DFT results

DFT (PBE) gives the (110) surface of LiGaS2 in I-42d (4.0 Å film) a computed minimum direct energy gap of 3.243 eV. When bulk LiGaS2 (orthorhombic Pna21) is measured, the band gap is 4.15 eV (single crystal, optical absorption).

HSE06@PBE predicts that alpha-Ga$_{2}$O$_{3}$ in No. 167 has a computed minimum direct energy gap of 4.603 eV. Experimentally, it has a smallest direct gap of 5.32 eV (corundum).

PBE0@PBE gives the Al2 As3 In1(100) surface in No. 119 (8.2 Å thick film) a computed minimum direct energy gap of 2.834 eV.

HSE06@PBE gives a (110)-oriented surface of orthorhombic tridymite (SiO$_{2}$) in No. 20 (13.0 Å thick film) a computed minimum direct energy gap of 3.690 eV. Experimentally, bulk SiO2 (P42/mnm) has an optical gap of 8.75 eV (single crystal, 290 K, optical absorption threshold).

DFT (PBE) predicts that the Al3 In2 P5(100) surface in No. 44 (6.0 Å thick film) has a computed minimum direct energy gap of 0.753 eV.

PBE0@PBE predicts that the Al2 O3(11$\bar{2}$0) surface in No. 160 (10.6 Å thick film) has a computed minimum direct energy gap of 6.054 eV. As measured, bulk Al2 O3 (α, R-3c) has a band gap of 8.8 eV (300 K).

DFT-LDA predicts that a free-standing 2D crystal of bulk Janus 3R-MoSSe (3 monolayers) (remark: doubtful: the gap is so narrow that the bands may be crossed or inverted) has a computed minimum direct energy gap of 0.334 eV.

DFT (PBEsol) gives the zinc-blende SiGe(110) surface (11.7 Å thick hydrogen-passivated film) a computed minimum direct energy gap of 0.881 eV.